Calculated properties

## Na3ClI2 (P-3m1, #164), +1.5% (0001) biaxial strain
PBE+D3 results
mean atomic volume: 29.8 Å3/atom

## LaAg2In (Fm-3m), +3% biaxial strain in the (110) plane
vdW-DF-C09 results
density of electronic states g(E) within roughly 0.2 eV on either side of the Fermi level: 0.414 states/eV per atom
average v_F: 5.681 10⁵ m/s
elastic strain energy: 14.32 meV atom⁻¹
mean in-plane normal stress in the tension-positive convention: 3.029 GPa

## ordered Ge0.75Si0.25O2 (C2, #5)
PBE results
remark: without LO-TO splitting
top zone-centre optical mode: 1028 cm-1

## ordered In0.5Ga0.5P0.5As0.5 (Cm, #8), [010] axis strained uniaxially by +1.5%
PET-OMAD-S (machine-learned potential) results
elastic strain energy: 1.393 meV atom⁻¹
applied uniaxial stress (σ > 0 for tension): 1.240 GPa

## SnS, free-standing 2D crystal
r2SCAN results
conduction-band effective mass: 0.26 m_0

## MnCdCl4, free-standing 2D crystal, uniaxial strain ε_yy = -2%, y in-plane and ⊥ shortest lattice vector
PBE+U results
conduction-band effective mass: 0.47 m_0

## Co2CaCO (Fmmm, #69)
PBE results
lattice parameter a: 7.703 Å
cell length b: 8.651 Å
cell parameter along the c axis: 8.756 Å
calculated density: 4.234 g/cc
mean nearest-neighbour (NN) spacing: 2.005 Å
smallest first-neighbour distance of calcium: 2.990 Å

## InB3N2As2 (R3m, #160), under 16 GPa
LDA results
mean atomic volume: 10.9 Å3/atom

## CdSnS2, free-standing 2D crystal, constrained to the SnCdSe2 lattice
vdW-DF-cx results
conduction-band effective mass: 0.40 m_0

## TiSiO4 (C2)
PBEsol+U results
remark: doubtful
conduction-band effective mass: 7.00 m_0

## InB4N5 (R3m, #160)
WC results
computed bandgap energy: 0.00 eV

## VTa5C4 (P-3m1, #164)
PBE results
density of electronic states g(E) within roughly 0.2 eV on either side of the Fermi level: 0.640 states/eV per atom

## BaMoP2O8 (C2/m)
PBEsol results
lattice parameter a: 8.370 Å
cell length b: 5.268 Å
cell parameter along the c axis: 7.726 Å
calculated density: 4.136 g/cc
mean nearest-neighbour (NN) spacing: 1.678 Å
conventional unit-cell parameter β: 93.94 °
lab value: a = 8.178, b = 5.278, c = 7.802 Å (2 K, high-resolution neutron powder diffraction, on the paper's own axes)

## ordered Cd0.5Hg0.5S0.5Se0.5 (Pmm2, #25)
PET-MAD-S 1.6 (machine-learned potential) results
formation energy from the elements: -0.51 eV/atom

## ordered Sn0.375Ge0.375Si0.25 (Pmm2, #25)
PBEsol results
distance from silicon to the furthest atom in its first coordination sphere: 2.593 Å

## SnLi2Br4Cl2 (I4/mmm, #139)
r2SCAN results
mean atomic volume: 29.3 Å3/atom